Simulation summary

* GeSb4Se7 [P-3m1]: HSE calculated E_g^dir 0.370 eV
* CsNa2SbSe4 [I-42m]: WC calculated E_g^dir 1.500 eV
* Li2HgSnS2Te2 [Fmm2]: GGA-PBEsol (remark: doubtful: it relaxed to a cell whose proportions differ from the given one's by over 8%) calculated E_g^dir 0.236 eV
* NaLiZnS2 [P3m1], -0.75% biaxial strain in the (0001) plane: rSCAN calculated E_g^dir 2.496 eV [lab value: unstrained NaLiZnS2 (alloy, P-3m1): band gap = 3.41 eV (UV-Vis transmission)]
* Sr2AuAsO6 [C2/m]: HSEsol calculated E_g^dir 3.133 eV, reciprocal of the direction-averaged inverse hole effective mass 3.052 mₑ
* AgGaTe2 [I-42d]: DFT-LDA calculated E_g^dir 0.216 eV [lab value: band gap = 1.32 eV (chalcopyrite, 300 K)]
* SrCu2GeS4 [I-42m], lattice parameters set to CaCu2GeS4 values: HSE calculated E_g^dir 2.762 eV, median optical transition energy 6.955 eV
* CoRh3Sb4P4 [P1], on the lattice of CoRh3As4P4: HSE calculated E_g^dir 0.975 eV
* CrVO4-type GaPO4: DD-RSH-CAM calculated E_g^dir 7.758 eV [lab value: GaPO4 (P3121): band gap = 7.1 eV]
* B1 YN, under biaxial strain of -1% in the (111) plane: RS-DDH calculated E_g^dir 1.218 eV [lab value: unstrained YN (Fm-3m): smallest direct gap = 1.45 eV (powder, optical absorption edge)]
* NaAlTiSe4 [I-4]: CAM-B3LYP calculated E_g^dir 5.387 eV, median optical transition energy 9.134 eV
* NaMgSbCl6 [P312]: HSE calculated E_g^dir 4.162 eV
* W2HfS5Te [Cm]: r2SCAN+D3(BJ) calculated E_g^dir 0.484 eV
* Ba3SnS4 [P4/mmm]: DD-PBE0 calculated E_g^dir 1.521 eV
* ordered MgSe0.125Te0.875 [R3m]: HSE calculated E_g^dir 2.882 eV
* Rb2AgRhCl6 [Fm-3m]: ωB97X calculated E_g^dir 7.612 eV
* Ag2CeN2 [P-3m1], under biaxial strain of +2.4% in the (0001) plane: HSEsol calculated E_g^dir 1.090 eV
* layered perovskite Ca2Nb2O7 [P2_1]: r2SCAN+D3(BJ)-ATM calculated E_g^dir 3.598 eV
* Zn3ScInSe6 [R3]: B3PW91 calculated E_g^dir 2.787 eV
* paratellurite (TeO2), under biaxial strain of +2% in the (001) plane: r²SCAN calculated E_g^dir 3.395 eV [lab value: unstrained TeO2 (alpha-TeO2 (paratellurite), P41212): smallest direct gap = 3.79 eV (powder, diffuse reflectance spectroscopy)]
* LiLuO2 [I4_1/amd], (110)-plane biaxial strain: +1.5%, cell clamped out of plane: TASK calculated E_g^dir 6.125 eV
* Ba2Zn2PSbO [Cm]: GGA-PBEsol calculated E_g^dir 0.332 eV
* NaAg2AlH6 [Fm-3m]: HSE calculated E_g^dir 2.019 eV, reciprocal of the direction-averaged inverse hole effective mass 0.827 mₑ
* Cu2CdGeTe4 [I-4]: HSEsol calculated E_g^dir 0.475 eV
* GeTiO4 [C2], lattice parameters set to GeSiO4 values: GGA-PBEsol (remark: doubtful) calculated E_g^dir 3.799 eV
* HfTe2 [P6_3mc], (0001)-plane biaxial strain: +1.6%, cell clamped out of plane: HSE06+D3(BJ) calculated E_g^dir 1.140 eV
* Sr3ZnO4 [Amm2], lattice parameters set to Ba3ZnO4 values: GW (G0W0@r2SCAN) calculated E_g^dir 3.062 eV, median optical transition energy 8.558 eV
* HgI [I4/mmm], at 0.5 GPa: HSE06+D3 calculated E_g^dir 2.671 eV, reciprocal of the direction-averaged inverse hole effective mass 0.569 mₑ
* C14H8Se2 [P2_1/c], lattice parameters set to C14H8S2 values: GW (G0W0@PBEsol) calculated E_g^dir 3.781 eV
* AgHg2GaTe4 [I-42m], under biaxial strain of -2.25% in the (001) plane: revPBE0 calculated E_g^dir 1.137 eV
* ordered CaZr0.5Ti0.5O3 [P4/mmm]: DD-r2SCANH calculated E_g^dir 4.113 eV, median optical transition energy 9.157 eV
* Pb2GeO4 [I4/mmm], at 16 GPa: mTASK calculated E_g^dir 3.433 eV